First-principles data

Mg-Pd-Pt compound Mg₄PdPt₂ in R3̄m by DFT-r2SCAN => V/N 17.5 Å^3/atom
K6ZnCdH10 in I-42m by DFT-PBEsol => directional harmonic mean hole mass ⟨1/mh*⟩⁻¹ 1.821 m₀
A15 V₃Sn, -1.5% biaxial strain in the (111) plane, other dimensions held by DFT-HSE06 => calculated energy gap 0.00 eV [experimental value: unstrained V3Sn (A15, Pm-3n): band gap 0 eV (a metal, no gap)]
Ca₃Lu₃As₂PS₃ in Cm by ωB97X => calculated minimum direct band gap 6.310 eV
strontium tin selenide Sr₃SnSe in Pm3̄m by PET-MAD-S 1.6 (machine-learned potential) => V/N 39.1 Å^3/atom
tin titanium oxide SnTiO₃ in Amm2, on the lattice of GeTiO3 by MS2 => electron effective mass m* 0.87 m₀
ordered Hf₀.₅Ti₀.₅Ir₂Zn in I4̄m2, -0.8% biaxial strain in the (001) plane by DFT-r2SCAN => V/N 14.8 Å^3/atom
LaPt4CuGa2 in C2/m, -0.75% biaxial strain in the (001) plane by DFT-PBEsol (remark: doubtful: it relaxed to a cell whose proportions differ from the given one's by over 8%) => D(E) averaged from about 0.2 eV below to about 0.2 eV above EF 0.411 states/eV per atom, strain energy 1.803 meV/atom, average in-plane stress (σxx + σyy)/2 (tensile > 0) -2.135 GPa
Hf4N2O5 in I4cm by DFT-r2SCAN => V/N 11.7 Å^3/atom
silver cobalt tin sulfide Ag₂CoSnS₄ in I4̄, -0.5% biaxial strain in the (001) plane by DFT-r2SCAN => V/N 22.5 Å^3/atom
palladium platinum copper oxide PdPtCu₂O₄ in P2/m, -3% uniaxial strain along [001] by BEEF-vdW (remark: doubtful) => reflectivity R(λ = 589 nm) 62.08 %, real refractive index (589 nm) 1.188, optical constant k at λ = 589 nm 2.783
Mg₂ZnSe₂Te in I4̄m2 by DFT-PBEsol (remark: without LO-TO splitting) => highest Γ-point phonon frequency 318 cm-1
β-CuCNS in P6₃mc, -4.5% uniaxial strain along [11-20] by DFT-HSE06 => length of lattice vector a 3.916 angstrom, c 10.97 angstrom, mass per unit volume 2.875 g/cc, nearest-neighbor distance averaged over all atoms 1.475 angstrom, shortest center-to-vertex distance in the C coordination polyhedron 1.161 angstrom, longest C bond length in the first coordination shell 1.161 angstrom [experimental value: unstrained CuCNS (β, 2H, P63mc): a = 3.856, c = 10.97 Å (single crystal, X-ray diffraction); unstrained CuCNS (phase not stated): density 2.846 g/cm³]
ordered Hf₁.₅Zr₀.₅As₂O in Amm2 by rSCAN => D(E) averaged from about 0.2 eV below to about 0.2 eV above EF 0.125 states/eV per atom
Na3TaF8 in C2/c, at 4 GPa by PET-OMat-S+D3(BJ) (machine-learned potential) => V/N 11.6 Å^3/atom [experimental value: Na3TaF8 (C2/c) at ambient pressure: volume 12.42 Å³/atom (diffraction)]
chromium oxide CrO in P4₂/mmc, -2.4% biaxial strain in the (001) plane by PBEsol+DMFT => long-time d-shell moment in the paramagnet (maximum over sites) 3.697 μ_B, maximum instantaneous local moment of a d shell 3.793 μ_B
sodium nitride NaN₃ in R3̄m by DFT-PBEsol => length of lattice vector a 3.637 angstrom, c 15.26 angstrom, mass per unit volume 1.853 g/cc, nearest-neighbor distance averaged over all atoms 1.513 angstrom [experimental value: a = 3.637, c = 15.209 Å (CsCl2I type), density 1.846 g/cm³ (hexagonal, 293 K)]
Nb2CSe2 in R-3m, -2% biaxial strain in the (0001) plane by r²SCAN+D3(BJ) (remark: doubtful: the average over energy may be far from the value at the Fermi level itself, and can even change the other way) => D(E) averaged from about 0.2 eV below to about 0.2 eV above EF 0.198 states/eV per atom
GaAsS₄ in I4̄ by HISS+SOC => calculated energy gap 3.58 eV
W-Ni compound WNi₃ in P6₃/mmc, +3.6% biaxial strain in the (11-20) plane by DFT-PBEsol => reflectivity R(λ = 589 nm) 66.45 %, real refractive index (589 nm) 4.562, optical constant k at λ = 589 nm 4.843, real refractive index (193 nm) 1.027, optical constant k at λ = 193 nm 2.112
Ta-Pd-Al compound TaPd₆Al in P4/mmm, +1% uniaxial strain along [001] by DFT-PBEsol => D(E) averaged from about 0.2 eV below to about 0.2 eV above EF 0.117 states/eV per atom, strain energy 0.902 meV/atom, tension-positive uniaxial stress 2.014 GPa
Hg-Sc-Au compound HgScAu in P6̄2m by PET-OMat-S (machine-learned potential) => min. optical phonon freq. at Γ (imag. as negative) 47.64 cm-1
InGaSTe in R3m by r²SCAN+D3(BJ) => V/N 28.5 Å^3/atom
Fe-Ru compound Fe₇Ru in Fm3̄m by DFT-PBEsol => V/N 10.5 Å^3/atom
Pt2PdTeSe5 in Cm by DFT-r2SCAN (remark: doubtful: it relaxed to a cell whose proportions differ from the given one's by over 8%) => calculated energy gap 0.00 eV
AsNS₂Cl₆ in Immm by GW (G₀W₀@HSE06) => calculated minimum direct band gap 3.902 eV
niobium selenide Nb₂Se₃ in P2₁/m, +2.4% biaxial strain in the (100) plane by DFT-PBEsol => D(E) averaged from about 0.2 eV below to about 0.2 eV above EF 0.516 states/eV per atom, strain energy 10.32 meV/atom, average in-plane stress (σxx + σyy)/2 (tensile > 0) 3.468 GPa
ordered Sc₃Mg₀.₅Zn₀.₅O in Fm3̄m, -0.8% biaxial strain in the (110) plane by rev-vdW-DF2 => D(E) averaged from about 0.2 eV below to about 0.2 eV above EF 0.473 states/eV per atom
CuH in P63mc, +1.2% biaxial strain in the (0001) plane by DFT-PBEsol => length of lattice vector a 2.863 angstrom, c 4.431 angstrom, mass per unit volume 6.814 g/cc, nearest-neighbor distance averaged over all atoms 1.719 angstrom, shortest center-to-vertex distance in the Cu coordination polyhedron 1.719 angstrom, longest Cu bond length in the first coordination shell 1.726 angstrom [experimental value: unstrained CuH (P63mc): density 6.38 g/cm³ (298 K); unstrained CuH (wurtzite (B4), P63mc): a = 2.9, c = 4.62 Å]
Ga₂BN₃ in Imm2, at 5 GPa by DFT-r2SCAN (remark: without LO-TO splitting) => highest Γ-point phonon frequency 926 cm-1
TiV3Pb2Ge2 in P3m1 by DFT-PBEsol => formation energy from the elements 0.09 eV per atom
lithium scandium bismuth oxide LiSc₂BiO₆ in R3, -1.5% biaxial strain in the (0001) plane by AM05 (remark: doubtful) => electron effective mass m* 1.35 m₀